DFT results

Within r2SCAN+SOC, the Sc2GaAlN4 (0 1 0) surface (C2/m, #12) (6.1 Å film) is found to have a calculated minimum direct band gap of 1.822 eV. A film, in (110) orientation, of SrCaMgP2 (about 8 Å thick (on the ordered crystal's own axes), with Ba for the outermost Ca) was studied in HISS, where its calculated minimum direct band gap equals 1.364 eV. Within HSE03, the ScAgTe2O8 (0 1 0) surface (Cmmm, #65) (10.7 Å film) is found to have a calculated minimum direct band gap of 0.886 eV. Ba2CdZnO2S2 (P3m1) was studied in PBEsol+D3(BJ), where its calculated minimum direct band gap equals 2.099 eV. Within WC, the InGaP2 (11-20) surface (R-3m, #166) (6.0 Å film) (remark: doubtful: the gap is so narrow that the bands may be crossed or inverted) is found to have a calculated minimum direct band gap of 0.175 eV. In the lab, bulk InGaP2 (alloy, F-43m) shows a band gap of 1.9 eV (295 K). Within r2SCAN+rVV10, the Ga6P5Sb (0 1 0) surface (Cm, #8) (17.6 Å film) is found to have a calculated minimum direct band gap of 0.941 eV. Within HSE, the (110) surface of InAlS2 (C2/m) (5.1 Å film) is found to have a calculated minimum direct band gap of 3.586 eV. Within HISS+SOC, a sheet of SnPtS3Se (Cm) (2 layers) is found to have a calculated minimum direct band gap of 2.455 eV. Within HSE, the ZrTi2GeO8 (0 1 0) surface (Cmm2, #35) (9.9 Å film) is found to have a calculated minimum direct band gap of 2.694 eV. A 2D sheet of HgTeSe2 (C2/m, #12) (3 layers) was studied in HSE06+D3, where its calculated minimum direct band gap equals 1.268 eV. Within HSE, the (110) surface of YAgSnTe3 (P21/m) (7.6 Å film) is found to have a calculated minimum direct band gap of 1.567 eV. Within optB88-vdW, Pb3CdS4 (Imm2, #44) is found to have a calculated minimum direct band gap of 1.326 eV. Within HSE06+D3, ScSiTe3 (P-31m) is found to have a calculated minimum direct band gap of 1.677 eV. Ga3B2NP4 (R3m, #160) was studied in HSE, where its calculated minimum direct band gap equals 0.436 eV and its hole eff. mass (directional harmonic avg.) equals 0.304 mₑ. Within HISS+SOC, the KInTe2 (1 0 0) surface (I4/mcm, #140) (12.8 Å film) is found to have a calculated minimum direct band gap of 2.190 eV. Within HSEsol, Na3BrI2 (Immm, #71) is found to have a calculated minimum direct band gap of 4.440 eV. the MgCd4S3Se2 (11-20) surface (R3m, #160) (6.3 Å film) was studied in HISS, where its calculated minimum direct band gap equals 3.103 eV. Within TM, the Bi2S2Se (0 1 0) surface (Immm, #71) (5.5 Å film) is found to have a calculated minimum direct band gap of 1.546 eV. Within HSEsol, a film, in (010) orientation, of Al2Si2O7 (about 12 Å thick (on the ordered crystal's own axes)) is found to have a calculated minimum direct band gap of 6.578 eV. Within GGA-PBEsol, the BaSrSbI (11-20) surface (R3m, #160) (9.8 Å film) is found to have a calculated minimum direct band gap of 1.068 eV. Within HSEsol, the BaCaO2 (0 1 0) surface (Pnma, #62) (7.3 Å film) is found to have a calculated minimum direct band gap of 2.625 eV. Within HSEsol, the HgZnTe2 (0 1 0) surface (Pna2_1, #33) (8.9 Å film) is found to have a calculated minimum direct band gap of 2.039 eV. β-cristobalite-type GeO2 (I-42d, #122) was studied in PBE0@PBE, where its calculated minimum direct band gap equals 6.771 eV. As measured, GeO2 (rutile, P42/mnm) has an optical gap of 5.35 eV (direct-allowed transition). Within GGA-PBEsol, the perovskite CdSnO3 (1 0 0) surface (11.2 Å film) is found to have a calculated minimum direct band gap of 0.945 eV. In the lab, bulk CdSnO3 (Pnma) shows an optical gap of 3.0 eV (at an unstated temperature). Within HSE, the Rb2Cd2OSe2 (0 1 0) surface (C2/m, #12) (10.6 Å film) is found to have a calculated minimum direct band gap of 2.430 eV. Within HSE03, Ca2TeCl2 (P-3m1) is found to have a calculated minimum direct band gap of 3.861 eV. the MgZn3SSe3 (0 1 0) surface (Cm, #8) (4.0 Å film) was studied in GGA-PBEsol, where its calculated minimum direct band gap equals 2.905 eV. the MgCd4SeTe4 (0 1 0) surface (Cm, #8) (6.8 Å film) was studied in TM, where its calculated minimum direct band gap equals 1.834 eV. LiSrAs (Pnma) was studied in HSE, where its calculated minimum direct band gap equals 1.718 eV. Within HISS, the (010) surface of ZnSnPSb (Cc) (8.4 Å film) is found to have a calculated minimum direct band gap of 1.550 eV. Within DFT-LDA, AlBN2 (P-4m2, #115) is found to have a calculated minimum direct band gap of 3.070 eV. The (010) surface of Ca2LaTaO6 (C2/m) (11.7 Å film) was studied in r²SCAN, where its calculated minimum direct band gap equals 3.401 eV.